First-principles data

SrV₄O₁₀ in No. 2 by r²SCAN+DMFT at 600 K with no U on the anions, paramagnetic, at long wavelengths => DMFT refractive index n in the long-wavelength limit 2.54
langasite-type Sr₃Fe₃NbSi₂O₁₄ by PBEsol+DMFT at 600 K with no U on the anions, paramagnetic, at long wavelengths => DMFT refractive index n in the long-wavelength limit 1.903
Co(NO₃)₂·2H₂O in No. 14 by PBEsol+DMFT at 600 K with no U on the anions, paramagnetic, at long wavelengths => DMFT refractive index n in the long-wavelength limit 1.75
Al₂VO₅ in No. 63, double counting: following, bands: r2scan, kelvin: 600, wavelength: 633 by r²SCAN+DMFT at 600 K with a U on the anions, paramagnetic, at long wavelengths => DMFT refractive index n in the long-wavelength limit 1.852
ScCrO₃ in No. 161, double counting: following, bands: r2scan, kelvin: 600, wavelength: 633 by r²SCAN+DMFT at 600 K with no U on the anions, paramagnetic, at long wavelengths => DMFT refractive index n in the long-wavelength limit 2.256
RbFeTi₃O₈ in No. 8, double counting: following, bands: pbesol, kelvin: 600, wavelength: 633 by PBEsol+DMFT at 600 K with no U on the anions, paramagnetic, at long wavelengths => DMFT refractive index n in the long-wavelength limit 2.476
GaVO₃ in No. 194 by r²SCAN+DMFT at 600 K with no U on the anions, paramagnetic, at long wavelengths => DMFT refractive index n in the long-wavelength limit 2.15
FeO in No. 71 by PBEsol+DMFT at 600 K with no U on the anions, paramagnetic, at long wavelengths => DMFT refractive index n in the long-wavelength limit 2.07 [observed: FeO (wüstite, Fm-3m): refractive index = 2.32 (at 589 nm)]
CaMnTe₂ in No. 115 by r²SCAN+DMFT at 600 K with no U on the anions, paramagnetic, at long wavelengths => DMFT refractive index n in the long-wavelength limit 2.21
Ta₂VO₆ in No. 136 by r²SCAN+DMFT at 600 K with no U on the anions, paramagnetic, at long wavelengths => DMFT refractive index n in the long-wavelength limit 2.29
alpha-MnMoO4 in C2/m, double counting: following, bands: pbesol, kelvin: 600, wavelength: 633 by PBEsol+DMFT at 600 K with no U on the anions, paramagnetic, at long wavelengths => DMFT refractive index n in the long-wavelength limit 2.153 [observed: MnMoO4 (C2/m): refractive index = 2.11 (mean index, strongly birefringent)]
Mn2CrSbO6 in R3, double counting: following, bands: r2scan, kelvin: 600, wavelength: 633 by r²SCAN+DMFT at 600 K with no U on the anions, paramagnetic, at long wavelengths => DMFT refractive index n in the long-wavelength limit 2.13
Na2FeAlSi4O12 in C2 by PBEsol+DMFT at 600 K with no U on the anions, paramagnetic, at long wavelengths => DMFT refractive index n in the long-wavelength limit 1.72
cavoite (CaV₃O₇) by r²SCAN+DMFT at 600 K with no U on the anions, paramagnetic, at long wavelengths => DMFT refractive index n in the long-wavelength limit 2.113
Sr2YFe2AlO7 in Ima2 by PBEsol+DMFT at 600 K with no U on the anions, paramagnetic, at long wavelengths => DMFT refractive index n in the long-wavelength limit 2.04
La₅V₂O₁₂ in No. 5 by r²SCAN+DMFT at 600 K with no U on the anions, paramagnetic, at long wavelengths => DMFT refractive index n in the long-wavelength limit 2.217
bixbyite-type Fe₂O₃ by PBEsol+DMFT at 600 K with no U on the anions, paramagnetic, at long wavelengths => DMFT refractive index n in the long-wavelength limit 1.92 [observed: Fe2O3 (hematite, R-3c): refractive index = 3.22 (at 589 nm)]
Ca₂VO₃ in No. 164 by r²SCAN+DMFT at 600 K with no U on the anions, paramagnetic, at long wavelengths => DMFT refractive index n in the long-wavelength limit 2.03
Fe2Al4Si5O18 in Cccm by PBEsol+DMFT at 600 K with no U on the anions, paramagnetic, at long wavelengths => DMFT refractive index n in the long-wavelength limit 1.598 [observed: refractive index = 1.57 (sekaninaite, orthorhombic, at 589 nm)]
langasite-type Sr₃Fe₃SbSi₂O₁₄ by PBEsol+DMFT at 600 K with no U on the anions, paramagnetic, at long wavelengths => DMFT refractive index n in the long-wavelength limit 1.82
ZnNiSi2O6 in C2/c by r²SCAN+DMFT at 600 K with no U on the anions, paramagnetic, at long wavelengths => DMFT refractive index n in the long-wavelength limit 1.735
Tl2Mn2(SO4)3 in P213 by PBEsol+DMFT at 600 K with no U on the anions, paramagnetic, at long wavelengths => DMFT refractive index n in the long-wavelength limit 1.852 [observed: refractive index = 1.722 (powder, at 589 nm, grain immersion)]
NiAsO3 in P-31m, double counting: following, bands: r2scan, kelvin: 600, wavelength: 633 by r²SCAN+DMFT at 600 K with no U on the anions, paramagnetic, at long wavelengths => DMFT refractive index n in the long-wavelength limit 2.071